Simulation summary

crystal & space group & system & observed & theory & remark & result \\
\hline
CuAlTeS & Cc & - & - & r²SCAN & - & r2SCAN electronic dielectric constant 7.49 \\
Sn$_4$Zn$_3$CdN$_8$ & #5 & - & - & the study of doping limits (r²SCAN+rVV10, against HSE06's band edges) & - & n-type Fermi-level limit below E$_C$ -1.59 eV; lowest Fermi level attainable by p-type doping, referenced to the VBM 1.38 eV \\
molybdenum(IV) telluride & #190 & - & MoTe2 (P63/mmc): volume = 24.96 Å³/atom (diffraction) & r²SCAN+rVV10 & - & volume 27 Å³ per atom \\
GaOF & #62 & (100) facet & - & r²SCAN+rVV10 & - & VBM depth below vacuum 8.3 eV \\
Pd2Pt4Te11 & P-3m1 & - & - & r²SCAN+rVV10 & - & volume 26 Å³ per atom \\
Zn$_2$Y$_{11}$SrS$_{10}$ & #129 & - & - & r²SCAN & - & heat of formation -2.0 eV/atom \\
Ga$_4$ZrY & #119 & (001) facet & - & r²SCAN & on the Y side of (001), with the saddle 0.25 eV below the gas & ΔE‡_diss from N$_2$(g) (r²SCAN) 0.00 eV \\
Sn$_4$Bi$_2$SiO$_{13}$ & #15 & (20$\bar{1}$) facet & - & r²SCAN+rVV10 & - & specific surface energy 1.2 J/m² \\
LaRbSe$_2$ & #166 & - & - & r²SCAN+rVV10 & - & heat of formation -2.1 eV/atom \\
CaSi$_4$O$_9$ & #40 & - & - & a learned potential, on a structure that the potential relaxed and DFT didn't & - & mean atomic volume of the structure optimised with a machine-learned potential and not with DFT 13.39 Å³ per atom; ΔE$_f$ with both energy and relaxation from an ML potential instead of DFT -3.191 eV/atom; energy relative to competing phases from a machine-learning potential, on a geometry optimized with the potential but not with DFT 79 meV atom⁻¹ \\
TiLa$_3$O$_6$ & #36 & (110) facet & - & r²SCAN+U+rVV10 & - & specific surface energy 0.8 J/m² \\
Bi$_2$ThSr & #166 & - & - & r²SCAN+rVV10 & - & volume 37 Å³ per atom \\
AlCu$_2$ & #63 & (010) facet & - & r²SCAN & - & specific surface energy 1.2 J/m² \\
Ru$_5$Sr$_6$O$_{18}$ & #148 & - & - & r²SCAN & - & magnetic moment 0.0 μB per atom \\
InScY$_2$N$_4$ & #13 & - & - & r²SCAN & - & modulus of elasticity in shear 110 GPa; E 275 GPa \\
Zn2GeTe4 & P-3m1 & (10-13) surface & - & r²SCAN+rVV10 & - & specific surface energy 0.2 J/m² \\
L12 AlHf$_3$ & - & (211) facet & - & r²SCAN & - & specific surface energy 2.1 J/m² \\
NbBi$_{12}$O$_{20}$ & #197 & - & - & r²SCAN+rVV10 & - & heat of formation -1.5 eV/atom \\
Mn$_2$Cu$_3$Sr$_3$O$_4$S$_3$ & #25 & - & - & r²SCAN & - & volume 15 Å³ per atom \\
Ni$_{16}$Ge$_{14}$BAs & #6 & (011) facet, spin-unpolarized & - & r²SCAN & - & specific surface energy 1.3 J/m² \\
Al$_2$Pt$_5$Ge & #55 & - & - & r²SCAN & - & compression modulus 201 GPa \\
NdNi4In & F-43m & (110) surface, no spin & - & r²SCAN & - & specific surface energy 1.5 J/m² \\
PbFCl-type samarium oxide chloride & - & - & optical gap = 4.74 eV (tetragonal layered, DyOCl-type, powder, diffuse reflectance spectroscopy) & DD-r²SCANH & 4f levels left out & calculated band gap 7.2 eV \\
KGdF4 & Pnma & - & - & an estimate of Ce³⁺'s light (PBEsol ΔSCF and a learned potential's force constants, scaled to measurement) & - & estimated photon energy of 5d → 4f emission from trivalent cerium 4.07 eV \\